Simulation summary

formula, space group, case, functional, V/N [Å3/atom], measured
tetragonal CsKH2Cl4, I422, -, TPSSh, 29.2, -
Sn7Si, P-4m2, -, DFT (PBEsol), 32.7, -
Ca3PdGa3Ge2, P-62m, +3% biaxial strain in the (0001) plane, DFT (PBEsol), 20.6, -
tetragonal intermetallic ZrInAl2, P4/mmm, -, r2SCAN meta-GGA, 18.7, -
orthorhombic intermetallic TiV4Pt3, Cmmm, -, r2SCAN meta-GGA, 14.4, -
C2CuN2Se2, C2/m, at 1 GPa, HSE06+D3(BJ), 16.9, -
Pb2MgMoO6, C2/m, -, PET-OMat-S (machine-learned potential), 13.0, -
CO2, P42/mnm, at 2 GPa, rev-vdW-DF2, 12.6, "CO2 (Pa-3) at ambient pressure: volume 14.82 Å³/atom (150 K, diffraction)"
orthorhombic ZrCrSb (zirconium chromium antimonide), Pnma, +0.8% uniaxial strain parallel to [010], SevenNet-l3i5 (machine-learned potential), 19.2, -
orthorhombic intermetallic Fe13Ni, Amm2, biaxially strained by +1.5% in the (100) plane, PET-OMat-S (machine-learned potential), 10.6, -
Pt3PbSb2, Cmcm, -, r2SCAN meta-GGA, 21.3, -
tetragonal intermetallic MnFe2Pt2Pd5, P4mm, -, DFT (PBEsol), 14.1, -